First-principles data

Task: estimate the GW (G0W0 from LDA) result for HfO2 (P42/nmc).
Answer: theoretical Eg^dir 6.590 eV
Measurements on HfO2 (phase not stated) find a smallest direct gap of 5.9 eV.

Task: estimate the r2SCAN+SOC result for TaNbN2 (Pmma).
Answer: volume 11 Å³/atom

Task: estimate the GGA-PBE result for PbAu2S3 (Cc) (uniaxial [010] strain of +1%).
Answer: longest Au–X distance (X = first-shell neighbor) 2.313 Å

Task: estimate the GGA-PBE result for VTiSi4 (Amm2) (ε_biax = +2.4% in the (001) plane).
Answer: density of states within about 0.2 eV of the Fermi energy 0.523 states/eV per atom

Task: estimate the PET-OMAD-S (machine-learned potential) result for TaMo3N4 (P2/m) (+0.75% uniaxial strain along [001]).
Answer: strain energy per atom 0.903 meV per atom and uniaxial tensile stress (negative in compression) 3.952 GPa

Task: estimate the GGA-PBEsol result for ordered AlAs0.8Sb0.2 (Cm).
Answer: theoretical Eg^dir 1.183 eV

Q: What does GGA-PBEsol give for MgZn5O6 (P-3m1)?
A: The theoretical Eg^dir is 1.053 eV.

Task: estimate the SevenNet-0 (machine-learned potential) result for TiSiC2 (P3m1).
Answer: modulus of rigidity (Hill average) 57.39 GPa, Young's modulus (Voigt–Reuss–Hill average) 157.3 GPa, elastic stiffness c11 306.8 GPa, elastic stiffness c12 150.2 GPa, elastic stiffness c13 144.6 GPa and elastic stiffness c33 329.9 GPa

Q: What does GGA-PBE give for GeSi2O6 (C2) (uniaxial [001] strain of +1%) (remark: doubtful)?
A: The reciprocal of the direction-averaged inverse hole effective mass is 3.367 m₀.

Q: What does GGA-PBE give for PtNi2Pd2Si3 (Pm) (at the lattice parameters of Pd2Ni2GeSi3)?
A: The average nearest-neighbor distance is 2.340 Å and the average nearest-neighbor distance at the 8-coordinate Pt site is 2.607 Å.

Task: estimate the GGA-PBE result for In4P2AsSb (Cm).
Answer: volume 30 Å³/atom

Task: estimate the GGA-PBE result for BaSe (barium selenide) (Fm-3m) (at the lattice parameters of BaTe).
Answer: Voigt-Reuss-Hill Poisson ratio ν_VRH 0.150, longitudinal acoustic velocity (polycrystalline average) 2.842 km/s, transverse sound velocity vt of the polycrystalline aggregate 1.824 km/s and Debye temperature derived from elastic moduli 168.3 K

Task: estimate the GGA-PBEsol result for MoCaO3 (Cmcm).
Answer: formation energy from the elements -2.4 eV atom⁻¹
Measurements on MoCaO3 (Pnma) find a formation enthalpy of -299.4 kcal/mol, or -2.597 eV/atom (298 K).

Task: estimate the GGA-PBE result for Na2AlBZrO6 (R3m).
Answer: volume 13 Å³/atom

Task: estimate the rigid-ion Morse (force field) result for cubic barium titanium oxide (strained +1.5% in shear between [110] and [001]) (remark: without LO-TO splitting).
Answer: top zone-centre optical mode 651 cm^-1
Measurements on unstrained BaTiO3 (P4mm) find a highest zone-centre phonon of 515 cm⁻¹ (single crystal, Raman).

Task: estimate the SCAN result for NbZrBaKO6 (F-43m) (ε_biax = -0.8% in the (001) plane).
Answer: CBM effective mass 0.51 m₀